Calculated properties

PET-OMAD-S+D3(BJ) (machine-learned potential) gives GaInSeTe in No. 160 a C44 of 16.20 GPa.
MACE-MPA-0 (machine-learned potential) gives lead zirconate titanate 50/50 (Pb₂ZrTiO₆) in No. 123 a C44 of 70.61 GPa, a highest phonon frequency at q = 0 for the cell used in the calculation of 748.9 cm-1, a ν_H of 0.295, a longitudinal acoustic velocity (polycrystalline average) of 5.872 km s⁻¹, a polycrystalline transverse sound velocity of 3.167 km s⁻¹ and a Θ_D (elastic) of 439.9 K.
PBE+D3(BJ) predicts that Cd₂MgTe₄Zn in No. 82 has a C44 of 14.90 GPa.
PET-OMAD-S (machine-learned potential) gives InN₄ScY₂ in No. 166 a C44 of 88.36 GPa, a ν_H of 0.248, a longitudinal acoustic velocity (polycrystalline average) of 6.953 km s⁻¹, a polycrystalline transverse sound velocity of 4.023 km s⁻¹ and a Θ_D (elastic) of 564.9 K.
PET-OMAD-S (machine-learned potential) predicts that ordered Ta₀.₅Nb₀.₅N in No. 150 has a C44 of 187.3 GPa.
PET-OMat-S (machine-learned potential) gives CrN₂Ti in No. 123 a C44 of 104.8 GPa, a ν_H of 0.243, a longitudinal acoustic velocity (polycrystalline average) of 8.246 km s⁻¹, a polycrystalline transverse sound velocity of 4.806 km s⁻¹ and a Θ_D (elastic) of 756.4 K.
MACE-MPA-0+D3(BJ) (machine-learned potential) predicts that AlO₆Sc₂Y in No. 146 has a C44 of 81.25 GPa, a highest phonon frequency at q = 0 for the cell used in the calculation of 649.4 cm-1, a ΔE_mix vs. R3 YAl₃O₆ and R3 YSc₃O₆ of 45.31 meV atom⁻¹, a ν_H of 0.303, a longitudinal acoustic velocity (polycrystalline average) of 8.078 km s⁻¹ and a polycrystalline transverse sound velocity of 4.297 km s⁻¹.
MACE-MPA-0 (machine-learned potential) gives CoMn₂Ni in No. 123 a C44 of 127.4 GPa, a ν_H of 0.281, a longitudinal acoustic velocity (polycrystalline average) of 5.940 km s⁻¹, a polycrystalline transverse sound velocity of 3.280 km s⁻¹ and a Θ_D (elastic) of 471.7 K.
SevenNet-0 (machine-learned potential) gives MgZnO2 in P-4m2 a C44 of 69.14 GPa, a ν_H of 0.342, a longitudinal acoustic velocity (polycrystalline average) of 6.589 km s⁻¹, a polycrystalline transverse sound velocity of 3.225 km s⁻¹ and a Θ_D (elastic) of 466.2 K.
MACE-MPA-0 (machine-learned potential) gives Al2NP in P3m1 a C44 of 53.89 GPa, a ν_H of 0.300, a Vickers hardness H_V from an empirical formula of 8.209 GPa, a longitudinal acoustic velocity (polycrystalline average) of 8.394 km s⁻¹, a polycrystalline transverse sound velocity of 4.485 km s⁻¹ and a Θ_D (elastic) of 602.1 K.
PET-MAD-S 1.6 (machine-learned potential) predicts that ordered InAs₀.₂Sb₀.₈ in No. 119 has a C44 of 29.68 GPa, a ν_H of 0.291, a Vickers hardness H_V from an empirical formula of 3.353 GPa, a longitudinal acoustic velocity (polycrystalline average) of 3.664 km s⁻¹, a polycrystalline transverse sound velocity of 1.988 km s⁻¹ and a Θ_D (elastic) of 204.7 K.
MACE-MPA-0 (machine-learned potential) gives PdS in P42/mmc a C44 of 13.79 GPa, a ν_H of 0.396, a longitudinal acoustic velocity (polycrystalline average) of 4.665 km s⁻¹, a polycrystalline transverse sound velocity of 1.937 km s⁻¹ and a Θ_D (elastic) of 243.1 K.
DFT-PBE gives InMo₃Te₃ in No. 176 (remark: doubtful) a C44 of 18.29 GPa, a ν_H of 0.258, a longitudinal acoustic velocity (polycrystalline average) of 2.881 km s⁻¹, a polycrystalline transverse sound velocity of 1.646 km s⁻¹ and a Θ_D (elastic) of 182.8 K.
SevenNet-l3i5 (machine-learned potential) gives AlLiSr in No. 194 a C44 of 11.39 GPa, a highest phonon frequency at q = 0 for the cell used in the calculation of 278.9 cm-1, a ν_H of 0.263, a longitudinal acoustic velocity (polycrystalline average) of 4.077 km s⁻¹, a polycrystalline transverse sound velocity of 2.312 km s⁻¹ and a Θ_D (elastic) of 251.1 K.
PET-OMat-S (machine-learned potential) gives TaSiC2 in R3m a C44 of 54.26 GPa.
SevenNet-0 (machine-learned potential) predicts that RuCoGaAl in P4mm has a C44 of 72.72 GPa, a ν_H of 0.364, a longitudinal acoustic velocity (polycrystalline average) of 5.775 km s⁻¹, a polycrystalline transverse sound velocity of 2.670 km s⁻¹ and a Θ_D (elastic) of 382.5 K.
r2SCAN+rVV10 gives rosiaite-type strontium metaantimonate a C44 of 45.32 GPa, a ν_H of 0.290, a longitudinal acoustic velocity (polycrystalline average) of 5.638 km s⁻¹, a polycrystalline transverse sound velocity of 3.064 km s⁻¹ and a Θ_D (elastic) of 418.8 K.
PET-OMAD-S (machine-learned potential) gives TaNbCN in R-3m a C44 of 194.1 GPa, a ν_H of 0.279, a longitudinal acoustic velocity (polycrystalline average) of 6.562 km s⁻¹, a polycrystalline transverse sound velocity of 3.634 km s⁻¹ and a Θ_D (elastic) of 545.3 K.
MACE-MPA-0 (machine-learned potential) gives scandium orthoaluminate (ScAlO₃) in No. 161 a C44 of 101.5 GPa, a ν_H of 0.260, a longitudinal acoustic velocity (polycrystalline average) of 8.927 km s⁻¹, a polycrystalline transverse sound velocity of 5.086 km s⁻¹ and a Θ_D (elastic) of 780.6 K. In the lab, ScAlO3 (Pnma) shows a transverse speed of sound of 4.86 km/s (polycrystal, bulk density 4.15 g/cm3). In the lab, ScAlO3 (perovskite, Pnma) shows a longitudinal speed of sound of 10.08 km/s (isotropic aggregate value).
PET-OMAD-S (machine-learned potential) gives magnesium silicon nitride (MgSiN₂) in No. 156 a C44 of 64.63 GPa.
PET-OMat-S (machine-learned potential) gives Co2Ag in I4/mmm a C44 of 73.07 GPa, a ν_H of 0.320, a longitudinal acoustic velocity (polycrystalline average) of 4.632 km s⁻¹, a polycrystalline transverse sound velocity of 2.385 km s⁻¹ and a Θ_D (elastic) of 335.9 K.
DFT-PBE predicts that calcium zirconium sulfide (CaZrS₃) in No. 155 has a C44 of 29.75 GPa.
DFT-PBE predicts that LiNaSe in No. 216 has a C44 of 8.27 GPa.
DFT-PBE gives cobalt metal (Co) in No. 225 a C44 of 169.2 GPa, a largest local spin magnetic moment μ_spin of 1.623 μ_B, a ν_H of 0.307, a longitudinal acoustic velocity (polycrystalline average) of 6.615 km s⁻¹, a polycrystalline transverse sound velocity of 3.493 km s⁻¹ and a Θ_D (elastic) of 525.2 K. In experiments on it, the C44 is 92 GPa (298 K), the Poisson's ratio is 0.337 (β (fcc), 298 K) and the Debye temperature is 410 K (cubic). In experiments on Co (P63/mmc), the longitudinal speed of sound is 5.827 km/s (298 K) and the transverse speed of sound is 3000 m/s. In experiments on Co (cubic close-packed (fcc), nanocrystalline, Fm-3m), the ordered moment is 1.8 μB (film, 21.6 nm, for Co, 300 K, SQUID magnetometry).
PET-OMAD-S (machine-learned potential) gives Ge₂Si₂VW in No. 123 a C44 of 153.0 GPa, a ν_H of 0.196, a longitudinal acoustic velocity (polycrystalline average) of 6.434 km s⁻¹, a polycrystalline transverse sound velocity of 3.956 km s⁻¹ and a Θ_D (elastic) of 542.5 K.
PET-OMat-S+D3(BJ) (machine-learned potential) gives Mo₄S₄SeTe₃ in No. 156 a C44 of 17.60 GPa and a ν_H of 0.245.
SevenNet-0 (machine-learned potential) predicts that NiRuSi₂Zr in No. 119 has a C44 of 42.52 GPa.
PET-OMAD-S (machine-learned potential) predicts that AuInTe₂ in No. 160 has a C44 of 9.22 GPa, a ν_H of 0.383, a longitudinal acoustic velocity (polycrystalline average) of 2.947 km s⁻¹, a polycrystalline transverse sound velocity of 1.284 km s⁻¹ and a Θ_D (elastic) of 134.8 K.
MACE-MPA-0 (machine-learned potential) predicts that Co₄Fe₃ in No. 107 has a C44 of 143.7 GPa and a ν_H of 0.306.
PET-OMAD-S (machine-learned potential) gives InGaBi2 in P3m1 a C44 of 12.75 GPa.
MACE-MPA-0 (machine-learned potential) gives ordered PbS₀.₆Te₀.₄ in No. 166 a C44 of 31.76 GPa.
MACE-MPA-0 (machine-learned potential) predicts that Ag₂O₂₄P₆TeTi₃ in No. 146 has a C44 of 41.87 GPa, a highest phonon frequency at q = 0 for the cell used in the calculation of 1176 cm-1, a ν_H of 0.288, a longitudinal acoustic velocity (polycrystalline average) of 6.156 km s⁻¹, a polycrystalline transverse sound velocity of 3.360 km s⁻¹ and a Θ_D (elastic) of 465.8 K.